Crystal & Space group & Theory & Result & experiment \\
\hline
Pt$_{2}$Co$_{3}$V$_{3}$ & Pmmm, no. 47 & r2SCAN & mean Bader basin volume (V) 9.8 Å³; mean Bader basin volume (Co) 11.7 Å³; mean Bader basin volume (Pt) 19.0 Å³ & - \\
GdRaB$_{12}$ & P4/mmm, no. 123 & r2SCAN & states at the Fermi level per eV per atom of its element (Ra 6d) 0.099; states at the Fermi level per eV per atom of its element (Gd 5d) 0.37; states at the Fermi level per eV per atom of its element (Gd 4f) 0.19; states at the Fermi level per eV per atom of its element (B 2p) 0.042 & - \\
CuBaSiTe$_{3}$ & Pc, no. 7 & r²SCAN+rVV10 shifted to the HSE06 gap & refractive index at long wavelengths 2.83; electronic permittivity 7.98; refractive index at 589 nm 3.26; birefringence at long wavelengths 0.212; birefringence at 589 nm 0.424; onset of direct absorption at 1 per μm 2.33 eV & - \\
ordered NaBr$_{0.25}$Cl$_{0.75}$ & Pm$\bar{3}$m, no. 221 & r2SCAN & mean Bader charge (Na) 0.88 e; mean Bader charge (Br) -0.86 e; mean Bader charge (Cl) -0.89 e & - \\
In$_{2}$Pd$_{2}$Ba & I4/mmm, no. 139 & r2SCAN & volume 25 Å³/atom & - \\
CuPt$_{4}$Ca$_{2}$Si$_{3}$ & P$\bar{4}$m2, no. 115 & r2SCAN & states at Fermi level with spin-orbit coupling 0.52 per eV per atom; cohesive energy with spin-orbit coupling 5.17 eV/atom & - \\
Ba4ScRe2O12 & R-3m & r2SCAN & site moments (Re) 0.20 μB & - \\
AlMg$_{2}$Sc$_{3}$ & P4/mmm, no. 123 & r2SCAN & shear modulus 36.1 GPa; Young's modulus 90.2 GPa; Poisson ratio 0.25; density 2.67 g/cm³; hydrostatic bulk modulus 59.5 GPa; universal anisotropy index 4.1 & - \\
CsCdS$_{3}$C$_{3}$N$_{3}$ & P2$_{1}$/c, no. 14 & r2SCAN & volume 22 Å³/atom & volume = 21.99 Å³/atom (diffraction) \\
Dy2PtAl6Si4 & R-3m & r2SCAN & interband ε2 (0.5 eV) 15; interband ε2 (0.75 eV) 16; interband ε2 (1 eV) 21; interband ε2 (1.25 eV) 18; interband ε2 (1.5 eV) 17; interband ε2 (2 eV) 25 & - \\
CsAg2TcBr8 & P-1 & r²SCAN+rVV10 & energy of formation -0.7 eV/atom & - \\
rhombohedral RbTbTe₂ & R-3m, #166 & r²SCAN+rVV10 shifted to the HSE06 gap & refractive index at 589 nm (across c) 2.84; refractive index at 589 nm (along c) 2.56 & - \\